First-principles data

Formula	Symmetry	System	observed	Method	Remark	Result
HfSiTa	#127	-	-	r2SCAN meta-GGA	-	density of states within about 0.4 eV of the Fermi level 0.471 states/eV per atom; shear modulus (Hill average) 129.6 GPa; Young's modulus (Hill average) 314.3 GPa; elastic constant C11 333.3 GPa; elastic constant C12 121.6 GPa; elastic constant C13 103.3 GPa
CSnY2	#166	neutral interstitial hydrogen atom, cell size N_atoms = 28	-	HSE06 hybrid DFT	-	density of states within about 0.4 eV of the Fermi level 0.259 states/eV per atom
ordered Pd4Se0.5S0.5	#81	-	-	DFT-LDA	doubtful: it includes the strain energy of another functional's geometry	formation energy -0.2 eV per atom
BaCu2Ni (11-20) surface	#160	10.4 Å thin film	-	MS0	-	density of states within about 0.2 eV of the Fermi level 0.533 states/eV per atom
Fe2MnNi2	#166	-	-	r2SCAN+rVV10	-	formation energy 0.0 eV per atom
α-AgAlO2	-	phosphorus substitutional on aluminum, 1 of 7 replaced	undoped AgAlO2 (R-3m): optical gap = 3.6 eV (powder, diffuse reflectance)	HSE06 hybrid DFT	-	calculated widest gap near the Fermi level 1.585 eV; calculated gap between filled and empty levels 0.000 eV
Rh2Sn4Zn (10-11) surface	#166	7.4 Å thin film	-	HSE12s	-	calculated band gap 0.0 eV
AlMnPtTi	#216	tantalum substitutional on titanium, 1 of 8 replaced	-	SevenNet-0 (machine-learned potential)	-	substitution energy 0.7 eV